Calculated properties

crystal & space group & case & theory & remark & result & experiment \\
\hline
orthorhombic perovskite zinc metagermanate & - & Pb-on-Zn substitution (Pb$_{Zn}$), 1 in 8 & PBE0 & - & calculated maximum gap around the Fermi energy 2.660 eV; calculated energy separation between the highest filled and lowest empty states 2.660 eV & - \\
ilmenite cadmium metastannate & R$\bar{3}$ & vanadium-on-Sn substitution, 1 in 8 & DD-RSH-CAM & doubtful & calculated maximum gap around the Fermi energy 3.748 eV & undoped CdSnO3 (ilmenite, R-3): band gap 3.07 eV \\
cubic magnesium oxide (MgO) & Fm$\bar{3}$m & Hf-on-Mg substitution (Hf$_{Mg}$), 1 in 27 & DFT-LDA & doubtful: the moment doesn't fit the electron count, so bands are partly filled on this k-mesh & calculated maximum gap around the Fermi energy 4.503 eV; calculated energy separation between the highest filled and lowest empty states 0.000 eV & undoped MgO (Fm-3m): band gap 7.8 eV (direct) \\
cubic barium stannate & Pm$\bar{3}$m & W-on-Sn substitution (W$_{Sn}$), 1 in 8 & MS0 & - & calculated maximum gap around the Fermi energy 1.417 eV; calculated energy separation between the highest filled and lowest empty states 0.000 eV & undoped BaSnO3 (perovskite, Pm-3m): band gap 3.1 eV \\
monoclinic CsKNiC$_4$N$_4$ & C2/c & - & HSE & - & calculated maximum gap around the Fermi energy 4.932 eV; calculated energy separation between the highest filled and lowest empty states 4.932 eV & - \\
CsK2Cu3Sb2 & R-3m & neutral Cs vacancy, 32-atom cell & HSE & - & calculated maximum gap around the Fermi energy 1.191 eV; calculated energy separation between the highest filled and lowest empty states 0.000 eV & - \\
monoclinic silver metavanadate (AgVO$_3$) & C2/c & Ta-on-vanadium substitution (Ta$_{V}$), 1 in 8 & HSE & doubtful: this method may have relaxed the cell to another structure than the given one & calculated maximum gap around the Fermi energy 3.578 eV; calculated energy separation between the highest filled and lowest empty states 3.578 eV & - \\
Ba₂LaRuO₆ & R3̄ & S at the O position, substituted fraction x = 1/18 & ωB97X & not the ground state & calculated maximum gap around the Fermi energy 6.608 eV; calculated energy separation between the highest filled and lowest empty states 6.608 eV; net spin magnetisation per cell 9 μ_B; largest atomic spin magnetic moment 2.275 μ_B & - \\
scheelite-type calcium molybdate & I4$_1$/a & Ir-on-Ca substitution (Ir$_{Ca}$), 1 in 8 & HSE & - & calculated maximum gap around the Fermi energy 2.487 eV; calculated energy separation between the highest filled and lowest empty states 2.487 eV; net spin magnetisation per cell 3 μ_B; largest atomic spin magnetic moment 2.301 μ_B & undoped CaMoO4 (tetragonal scheelite, I41/a): band gap 4.5 eV (single crystal, optical absorption) \\
triclinic molybdenum trioxide (MoO$_3$) & P1 & neutral missing O atom (v$_{O}$) (site 3 of 12), 32-atom cell & DD-RSH-CAM & - & calculated maximum gap around the Fermi energy 2.521 eV; calculated energy separation between the highest filled and lowest empty states 1.160 eV & undoped MoO3 (orthorhombic alpha-MoO3, Pnma): band gap 3.2 eV \\
cubic Cs$_2$MgFeC$_6$N$_6$ & Fm$\bar{3}$m & neutral missing N atom (v$_{N}$), 32-atom cell & DD-PBE0 & doubtful & calculated maximum gap around the Fermi energy 3.730 eV & - \\
monoclinic RbH$_4$VO$_2$F$_4$ & C2/c & - & HSE & doubtful & calculated maximum gap around the Fermi energy 3.735 eV & - \\